Simulation summary

Task: estimate the PBE result for low cristobalite (SiO2).
Answer: lattice constant a 5.092 angstrom, length of lattice vector c 7.111 angstrom, theoretical density 2.165 g cm⁻³, avg. NN distance r_NN 1.625 angstrom and average distance from Si to its 4 nearest neighbors 1.625 angstrom
Experiment gives SiO2 (P41212) a = 4.973, c = 6.95 Å (low-cristobalite, X-ray diffraction) and a density of 2.26 g/cm³ (cristobalite, X-ray density, phase in fly ash sintered at 1200 C, X-ray diffraction).

Q: What does PBE give for ordered Ge0.25Si0.75 (C2/m)?
A: The lattice constant a is 13.00 angstrom, the lattice parameter b is 3.920 angstrom, the length of lattice vector c is 6.783 angstrom, the theoretical density is 3.062 g cm⁻³, the avg. NN distance r_NN is 2.385 angstrom and the conventional-cell β is 100.1 °.

Q: What does PBEsol give for a B dopant on a Ge site (B_Ge) (site 1 of 2) in ordered Si0.25Ge0.75O2 (Immm) (16.7% B-doped)?
A: The lattice constant a is 5.615 angstrom, the lattice parameter b is 6.145 angstrom, the length of lattice vector c is 6.239 angstrom, the average of the 6 shortest interatomic distances from the doping site is 1.983 angstrom and the ΔV/V (per-atom volumes) is -0.581 %.

Task: estimate the r2SCAN result for Cs2PtI6 (Fm-3m).
Answer: lattice constant a 11.57 angstrom, theoretical density 5.244 g cm⁻³, avg. NN distance r_NN 3.010 angstrom and min. internuclear distance 2.701 angstrom
When it is measured, a = 11.158 Å (diffraction).